monoclinic lithium metavanadate (C2/c), uniaxial [001] strain of -3% | GGA-PBEsol | calculated smallest valence-to-conduction band gap at the same k-point 3.165 eV [experimental value: unstrained LiVO3 (C2/c): band gap 3.1 eV (powder, 295 K, diffuse reflectance)]
GaB5P6 (P31m) | GGA-PBE | calculated smallest valence-to-conduction band gap at the same k-point 1.153 eV
tetragonal zirconia, -1.5% (001) biaxial strain | revPBE | calculated smallest valence-to-conduction band gap at the same k-point 4.279 eV [experimental value: ZrO2 (tetragonal, P42/nmc): smallest direct gap 5.87 eV (film, nanostructure, 5 nm layers in Al2O3 nanolaminate, Al2O3 absorption subtracted, optical transmission and reflection)]
WSSe (Pm), -1.2% (001) biaxial strain | HSE06@PBE | calculated smallest valence-to-conduction band gap at the same k-point 1.580 eV [experimental value: WSSe (alloy, P63/mmc): optical gap 1.77 eV (1 layer, micro-photoluminescence peak)]
ordered In0.5Ga0.5AlO3 (R3), uniaxial [11-20] strain of +1.5% | HSE06@PBE | calculated smallest valence-to-conduction band gap at the same k-point 4.713 eV
spinel magnesium thioaluminate, -0.5% (001) biaxial strain | GGA-PBEsol | calculated smallest valence-to-conduction band gap at the same k-point 2.424 eV [experimental value: unstrained MgAl2S4 (Pnma): band gap 4.33 eV (single crystal, 13 K, optical absorption)]
SrBiO3 (P21/c) | WC | calculated smallest valence-to-conduction band gap at the same k-point 1.148 eV
rock-salt magnesium sulfide (Fm-3m), +2% (001) biaxial strain | B3LYP | calculated smallest valence-to-conduction band gap at the same k-point 5.130 eV
3R-tungsten disulfide, uniaxial [11-20] strain of +0.8% | HSE06@PBE | calculated smallest valence-to-conduction band gap at the same k-point 2.396 eV [experimental value: unstrained WS2 (3R, R3m): smallest direct gap 2.06 eV (77 K, A exciton transition energy, exciton binding not added)]
HfSSe (P3m1), +3% shear deformation between [1-100] and [11-20] | PBE+D3(BJ) | calculated smallest valence-to-conduction band gap at the same k-point 1.344 eV
ordered In0.5Al0.5P0.5Sb0.5 (R3m) | PBE0 | calculated smallest valence-to-conduction band gap at the same k-point 1.237 eV
Mg3Zn2O5 (R-3m), +3% uniaxial strain along [0001] | HSE | calculated smallest valence-to-conduction band gap at the same k-point 4.494 eV
cubic BaSnO3 (Pm-3m), started as Pmmm | GW (G₀W₀@PBE) | calculated smallest valence-to-conduction band gap at the same k-point 2.542 eV [experimental value: smallest direct gap 3.5 eV (single crystal, onset of direct absorption, approximate, ellipsometry)]
SnO2 (tin dioxide) (P3221) | HSE | calculated smallest valence-to-conduction band gap at the same k-point 3.353 eV [experimental value: SnO2 (rutile, P42/mnm): band gap 3.7 eV (0 K)]
wurtzite Si0.5Ge0.5 (P63mc), -1.6% (0001) biaxial strain | GGA-PBEsol | calculated smallest valence-to-conduction band gap at the same k-point 0.688 eV
P2Se5 (phosphorus pentaselenide) (Fdd2) | HSE03 | calculated smallest valence-to-conduction band gap at the same k-point 1.094 eV
ordered Si0.5Ge2.5N4 (Pm), under biaxial strain of +3% in the (001) plane, other dimensions fixed | GGA-PBEsol | calculated smallest valence-to-conduction band gap at the same k-point 1.905 eV
In3GaPAs3 (R3m), +3% uniaxial strain along [11-20], other dimensions held | optB88-vdW (remark: doubtful: the gap is so narrow that the bands may be crossed or inverted) | calculated smallest valence-to-conduction band gap at the same k-point 0.046 eV
Ga2AlN3 (P3m1), uniaxial [11-20] strain of +1.5% | B3LYP | calculated smallest valence-to-conduction band gap at the same k-point 4.182 eV [experimental value: Ga2AlN3 (alloy, P63mc): band gap 4.09 eV (film, photoluminescence peak)]
YScAl2N4 (P2/m) | PBEsol0 | calculated smallest valence-to-conduction band gap at the same k-point 2.378 eV
NbSeSCl2, two-dimensional crystal | PBE0@PBE | calculated smallest valence-to-conduction band gap at the same k-point 3.042 eV
tetragonal lead titanate (P4mm) | GW (G₀W₀@PBE) | calculated smallest valence-to-conduction band gap at the same k-point 4.434 eV
KScBr4 (Cmmm), +3% shear deformation between [001] and [100] | LDA | calculated smallest valence-to-conduction band gap at the same k-point 2.254 eV
Pb8S7Se (P2/m), -0.75% biaxial strain in the (001) plane | HSE | calculated smallest valence-to-conduction band gap at the same k-point 0.808 eV